Simulation summary

At the r²SCAN, harmonic level, Nowotny–Juza LiZnP shows a r2SCAN-calculated lowest optical vibrational frequency at Γ (minus sign for imaginary modes) of 233 cm-1, a highest optical phonon frequency at the Gamma point calculated with r2SCAN without LO/TO splitting of 377 cm-1, a lowest r2SCAN vibrational frequency among modes that double the unit cell (negative for an imaginary mode) of 98 cm-1, a wavenumber of the largest imaginary mode at the r²SCAN level (written as negative, 0 if absent) of 0 cm-1, an upper limit of the r2SCAN phonon spectrum of 427 cm-1 and an average phonon frequency ⟨ω⟩ calculated with r2SCAN of 256 cm-1. In the lab, it shows a highest zone-centre phonon of 363 cm⁻¹ (Raman scattering).
At the r2SCAN level, Hg4HfCl6 [No. 12] shows a density of 5.56 g/cc, a formation energy ΔEcp relative to the most competing phases of 17 meV per atom and an atomisation energy per atom of 2.66 eV atom⁻¹.